First-principles data

[r²SCAN] HfZrSiN3 (space group #156): volume = 10.5 Å³/atom
[MACE-MPA-0 (machine-learned potential)] La2CdMoO6 (space group #148), -1% (0001) biaxial strain: volume = 14.2 Å³/atom
[GGA-PBEsol] H3Cu2O3Cl (space group #166), +1.6% (10-10) biaxial strain: computed band gap = 0.00 eV
[GGA-PBE] Sn3GeSi2N8 (space group #5): shortest distance from Ge to its first shell of neighbours = 1.909 Å, longest distance from Ge to its first shell of neighbours = 1.911 Å
[GGA-PBEsol] PbFCl-type ZrOS, -3% strain along the [110] axis, no transverse cell relaxation: energy relative to the unstrained cell = 13.84 meV/atom, uniaxial stress, positive in tension = -11.15 GPa
[LDA] Pb4SSeTe2 (space group #160), +3% (0001) biaxial strain: volume = 29.8 Å³/atom
[LDA] TiPN3 (space group Amm2): volume = 12.6 Å³/atom
[rev-vdW-DF2] PbSiAs2 (space group #160), P = 4.5 GPa: computed band gap = 0.00 eV
[MACE-MPA-0+D3(BJ) (machine-learned potential)] MgSn5O6 (space group #99), -1.2% (001) biaxial strain: volume = 17.7 Å³/atom
[MS2] cubic perovskite CsPbI3: hole mass (harmonic mean over directions) = 0.124 m_e
[LDA] TeMoO6 (space group #127) (remark: doubtful: the gap is so narrow that the bands may be inverted): mean electron effective mass = 0.17 m_e
[PBEsol+D3(BJ)-ATM] cubic ThO2, -2% (001) biaxial strain (remark: doubtful): mean electron effective mass = 1.35 m_e
[rigid-ion Morse (force field)] cubic CaZrO3 (space group #221), optimized from Pm-3m input geometry: volume = 14.0 Å³/atom; vs experiment: volume 12.99 Å³/atom (diffraction)
[GGA-PBEsol] Ag2V3S6Te (space group P-62m): density of states within about 0.4 eV of the Fermi level = 0.432 states/eV per atom
[PBEsol+D3] ordered GaSe0.625S0.375 (space group #156) (remark: doubtful: it includes the strain energy of another functional's geometry): formation energy = -0.62 eV/atom
[vdW-DF-cx] La3Si2N3O4 (space group #71): computed smallest direct gap = 1.534 eV
[MACE-MPA-0 (machine-learned potential)] MgCu3O4 (space group #38) (remark: without LO-TO splitting): highest zone-center phonon frequency = 560 cm-1
[GGA-PBE] β-Si3N4: volume = 10.6 Å³/atom; vs experiment: volume 10.39 Å³/atom (200 K, diffraction)
[GGA-PBE] Cr5FeAs3 (space group #44): volume = 13.3 Å³/atom
[GGA-PBEsol] In (space group #166) (remark: doubtful): mean distance to the nearest neighbour = 3.139 Å, lattice constant a = 3.568 Å, lattice constant c = 7.106 Å, mean distance from the In site to its 6 nearest neighbours = 3.139 Å
[SevenNet-0 (machine-learned potential)] Hf2TiP2O (space group #139): formation energy = -1.54 eV/atom
[GFN1-xTB (tight binding)] SiGe (space group C2/m): shear modulus (Hill average) = 39.51 GPa, Young's modulus (Hill average) = 101.1 GPa, Poisson's ratio (Hill average) = 0.280, Vickers hardness (empirical estimate) = 5.966 GPa, longitudinal speed of sound in a polycrystal = 5.981 km/s, transverse speed of sound in a polycrystal = 3.307 km/s
[GGA-PBE] Sc3YAl2N6 (space group #12) (remark: doubtful: it includes the strain energy of another functional's geometry): formation energy = -1.48 eV/atom
[HSE] KScTi2O6 (space group Pmm2): computed smallest direct gap = 4.847 eV
[GGA-PBEsol] ordered Sn0.125Ge0.875 (space group #215): density = 5.346 g/cm³, mean distance to the nearest neighbour = 2.497 Å, lattice constant a = 5.797 Å, mean distance from the Sn site to its 4 nearest neighbours = 2.592 Å
[CHGNet 0.3.0 (machine-learned potential)] NaY2Zn8In (space group Pmm2), +0.8% uniaxial strain along [001]: volume = 19.5 Å³/atom
[SCAN] Co3Ni3Sb2 (space group #99): net magnetic moment = 0.54 μB/atom
[r²SCAN] W2SeTe3 (space group P-6m2), P3m1 order with 0% unlike pairs (remark: doubtful: the gap is so narrow that the bands may be inverted): mean electron effective mass = 0.47 m_e
[GGA-PBE] ScInGa2O6 (space group #156), P = 4 GPa: computed band gap = 2.17 eV
[r²SCAN] Pb3HgS4 (space group #156): volume = 32.5 Å³/atom
[GGA-PBE] HfSnO4 (space group #65), uniaxial strain ∥ [001]: +0.5%: longest distance from Hf to its first shell of neighbours = 2.100 Å, mean transverse strain = -0.163 %
[GGA-PBE] Mo2Se3Te, sheet (remark: doubtful): electron affinity = 3.63 eV